{"compound": "NbMo2", "space_group": "Cmcm", "method": "hybrid DFT (HSE06)", "remark": "without LO-TO splitting", "ω_max(Γ) [1/cm]": 271}
{"compound": "MnNiO2", "space_group": "Cmmm", "method": "N12", "D(E) averaged from about 0.4 eV below to about 0.4 eV above E_F [states/eV per atom]": 0.643, "spin polarization around the Fermi energy [%]": 14.70, "largest atomic spin magnetic moment [μ_B]": 3.871}
{"compound": "Au4SnSiBi4", "space_group": "Pm", "method": "optB88-vdW", "remark": "doubtful: it includes the strain energy of another functional's geometry", "formation energy from the elements [eV atom⁻¹]": 0.1}
{"compound": "Hf2CN4", "space_group": "P-3m1", "system": "uniaxial strain ∥ [0001]: +1%", "method": "hybrid DFT (HSE06)", "calculated direct band gap [eV]": 3.882, "energy relative to the unstrained structure [meV atom⁻¹]": 1.033, "longitudinal stress in uniaxial tension (+) or compression (−) [GPa]": 2.913}
{"compound": "K2AgTlI4", "space_group": "P2/m", "method": "rSCAN", "remark": "doubtful: it includes the strain energy of another functional's geometry", "formation energy from the elements [eV atom⁻¹]": -1.2}
{"compound": "Sc5C", "space_group": "R-3m", "method": "hybrid DFT (HSE06)", "formation energy from the elements [eV atom⁻¹]": -0.3}
{"compound": "ZrCuGaAl", "space_group": "Pmmm", "method": "hybrid DFT (HSE06)", "remark": "without LO-TO splitting", "ω_max(Γ) [1/cm]": 331}
{"compound": "CsBaAs", "space_group": "P4/nmm", "method": "DFT (PBEsol)", "cell volume per atom [A^3/atom]": 43}
{"compound": "Ti3NiPd2Ge3", "space_group": "Amm2", "method": "HSEsol", "calculated E_gap [eV]": 0.0}
{"compound": "LiCu6In", "space_group": "P-6m2", "method": "hybrid DFT (HSE06)", "compression modulus [GPa]": 95}
{"compound": "Sc3InO", "space_group": "Pmmm", "method": "DFT (r2SCAN)", "cell volume per atom [A^3/atom]": 18}
{"compound": "MgAg2GeSe4", "space_group": "I-4", "system": "uniaxial strain ∥ [100]: -0.8%", "method": "PET-MAD-S 1.6 (machine-learned potential)", "remark": "without LO-TO splitting", "ω_max(Γ) [1/cm]": 285}
{"compound": "Sr4SnPbO8", "space_group": "C2/m", "system": "in the unit cell of Sr4TiSnO8", "method": "SG4", "average electronic part of the relative permittivity": 4.200, "direction-averaged n(0)": 2.049}
{"compound": "vanadium disilicide", "space_group": "Fddd", "method": "hybrid DFT (HSE06)", "remark": "without LO-TO splitting", "ω_max(Γ) [1/cm]": 509}
{"compound": "Sc2Te", "space_group": "P4/nmm", "method": "DFT (PBEsol)", "remark": "without LO-TO splitting", "ω_max(Γ) [1/cm]": 222}
{"compound": "In3P2N", "space_group": "I-4m2", "method": "PBE0", "calculated E_gap [eV]": 0.9}
{"compound": "PtSe", "space_group": "R3m", "method": "DFT (r2SCAN)", "cell volume per atom [A^3/atom]": 19}
{"compound": "lanthanum scandate", "space_group": "R-3", "method": "hybrid DFT (HSE06)", "calculated direct band gap [eV]": 5.747, "observed": "LaScO3 (Pnma): band gap 6.0 eV (onset of optical conductivity)"}
{"compound": "RbBrF2", "space_group": "R-3m", "system": "-2.25% (0001) biaxial strain", "method": "vdW-DF-cx", "energy relative to the unstrained structure [meV atom⁻¹]": 1.799, "mean biaxial stress (tension positive) [GPa]": -0.485}
{"compound": "NbPtAl2", "space_group": "Cmmm", "method": "DFT (r2SCAN)", "calculated E_gap [eV]": 0.0}
{"compound": "ZrAu", "space_group": "Cmcm", "method": "AM05", "D(E) averaged from about 0.2 eV below to about 0.2 eV above E_F [states/eV per atom]": 1.172, "average band velocity magnitude at E_F [10⁵ m/s]": 2.391}
{"compound": "W4MoC5", "space_group": "P-6m2", "method": "PET-OMat-S (machine-learned potential)", "c44 [GPa]": 242.5, "isotropic Poisson ratio (VRH)": 0.218, "polycrystalline longitudinal elastic wave velocity v_l [km/s]": 7.122, "shear sound speed (polycrystalline) [km/s]": 4.277, "Debye temperature Θ_D from the average sound velocity [K]": 642.4}
{"compound": "Si5C3", "space_group": "Amm2", "method": "DFT (r2SCAN)", "remark": "doubtful: it relaxed to a cell whose proportions differ from the given one's by over 8%", "D(E) averaged from about 0.2 eV below to about 0.2 eV above E_F [states/eV per atom]": 0.231}
{"compound": "TiMoC", "space_group": "P31m", "method": "HSE12", "calculated E_gap [eV]": 0.0}
{"compound": "CoNiAgIr", "space_group": "Pmm2", "system": "on the lattice of CoNiAgCu", "method": "DFT (r2SCAN)", "lowest optical-branch frequency at the BZ center (negative for an imaginary mode) [1/cm]": 95.48}
{"compound": "TaZn3", "space_group": "P4/mmm", "method": "DFT (PBEsol)", "in-plane ρ_0 × λ (⊥ c) [10⁻¹⁶ Ω m²]": 12.58, "out-of-plane (c-axis) ρλ product [10⁻¹⁶ Ω m²]": 34.75, "isotropic Poisson ratio (VRH)": 0.295, "polycrystalline longitudinal elastic wave velocity v_l [km/s]": 4.495, "shear sound speed (polycrystalline) [km/s]": 2.421, "Debye temperature Θ_D from the average sound velocity [K]": 329.5}
{"compound": "Ba2MnCo3Sb4", "space_group": "C222", "method": "DFT (PBEsol)", "D(E) averaged from about 0.4 eV below to about 0.4 eV above E_F [states/eV per atom]": 0.897, "spin polarization around the Fermi energy [%]": -21.89, "largest atomic spin magnetic moment [μ_B]": 3.142, "energy of mixing ΔE_mix (reference states: BaCo2Sb2 and BaMn2Sb2, both in space group I4/mmm) [meV atom⁻¹]": 18.31, "maximum phonon frequency at Γ (simulation cell) [1/cm]": 240.0}
{"compound": "ZnCdSSe", "space_group": "Cm", "system": "at a pressure of 1 GPa", "method": "DFT (PBEsol)", "remark": "without LO-TO splitting", "ω_max(Γ) [1/cm]": 306}
{"compound": "TiTa2B4", "space_group": "Immm", "method": "PET-OMAD-S (machine-learned potential)", "lowest optical-branch frequency at the BZ center (negative for an imaginary mode) [1/cm]": 146.1}
{"compound": "Al5P2AsSb2", "space_group": "R3m", "method": "r2SCANh", "calculated direct band gap [eV]": 1.420}
{"compound": "CaBi2", "space_group": "P21/m", "system": "in the unit cell of CaSb2", "method": "DFT (LDA)", "lowest optical-branch frequency at the BZ center (negative for an imaginary mode) [1/cm]": 40.29}
{"compound": "Ni8Al3C", "space_group": "P422", "method": "DFT (r2SCAN)", "cell volume per atom [A^3/atom]": 11}